Formula; Space group; Case; lab value; Method; Result
ScGeSbTe4; F222; -; -; SevenNet-0 (machine-learned potential); cell volume per atom 31 Å³/atom
Y2TaPO8; Cm, no. 8; -; -; PBEsol0; theoretical band gap Eg 5.0 eV
AgAlCl2Br2; Cm, no. 8; -; -; PBEsol+D3(BJ); theoretical band gap Eg 2.3 eV
Li3TlV2O6; Pc, no. 7; -; -; DFT (r2SCAN); net magnetic moment μ 0.2 μB per atom
Ni2Si3; P-3m1, no. 164; -; -; PET-OMAD-S (machine-learned potential); cell volume per atom 12 Å³/atom
15R-zinc sulfide; R3m, no. 160; -; volume = 19.85 Å³/atom (15-layer polytype, diffraction); PET-OMat-S+D3(BJ) (machine-learned potential); cell volume per atom 19 Å³/atom
TiTaSe2Te2; P-6m2, no. 187; -; -; r2SCAN+rVV10; DOS within ~0.2 eV of EF 0.566 states/eV per atom
zinc-blende beryllium selenide; F-43m, no. 216; [111] axis strained uniaxially by -1.2%; -; GFN1-xTB (tight binding); cell volume per atom 17 Å³/atom
Hg6S5Se; P3m1, no. 156; -; -; MACE-MPA-0 (machine-learned potential); cell volume per atom 28 Å³/atom
TlBGaAl2As5; R3m, no. 160; -; -; DFT (r2SCAN); cell volume per atom 22 Å³/atom
W4SeTe7; P3m1; -3% uniaxial strain along [1-100]; -; rev-vdW-DF2; theoretical band gap Eg 0.6 eV
KLaCd2O4; P4/mmm, no. 123; [100] axis strained uniaxially by -0.5%; -; DFT (PBEsol); "cell parameter along the c axis 6.947 angstrom; density 6.058 g/cm3; ⟨dNN⟩ 2.317 angstrom; minimum first-shell coordination distance d_min of Cd 2.162 angstrom; maximum first-shell Cd–neighbour separation r_max 2.179 angstrom; mean ε_trans 0.160 %"
Cs4SeS4; P-43m, no. 215; -; -; HSE06@PBE; theoretical band gap Eg 2.0 eV
Ba2SnTiO6; Fm-3m, no. 225; -; -; MACE-MPA-0 (machine-learned potential); cell volume per atom 14 Å³/atom
alumina (Al2O3); R3m, no. 160; +1.5% (0001) biaxial strain; unstrained Al2O3 (α (sapphire), R-3c): band gap = 8.8 eV; GW (G0W0 from PBE); theoretical band gap Eg 6.3 eV
V2NbN3; P-6, no. 174; +1.5% (0001) biaxial strain; -; rSCAN; cell volume per atom 10 Å³/atom
NbTiN2; P4/mmm; on the lattice of HfTiN2; -; rev-vdW-DF2; bulk modulus K 254 GPa
MoSn2; P6_222, no. 180; -; -; PET-OMat-S (machine-learned potential); E_f 0.2 eV atom⁻¹
Ga4PAsSb2; I-4, no. 82; -; -; DFT-LDA; direction-averaged hole mass mh (harmonic mean) 0.085 m0
La2PbTiO6; R-3, no. 148; +1.2% (0001) biaxial strain; -; DFT (PBE); "direction-averaged hole mass mh (harmonic mean) 1.024 m0; strain energy 3.370 meV per atom; average of the two in-plane principal stresses (tension taken as positive) 3.127 GPa"
MgBeSe2; P6_3mc, no. 186; -; -; DFT (PBE); me* 0.21 m0
RbKAs2F12; P-1, no. 2; +1.6% (001) biaxial strain; -; DFT (PBEsol); "strain energy 0.643 meV per atom; average of the two in-plane principal stresses (tension taken as positive) 0.396 GPa"
InGaAl4N6; Cm; -1.5% uniaxial strain along [100]; -; DFT (PBEsol); "strain energy 2.190 meV per atom; tension-positive uniaxial stress -3.999 GPa"
TaMoSe3Te; P3m1, no. 156; -; -; vdW-DF-cx; cell volume per atom 22 Å³/atom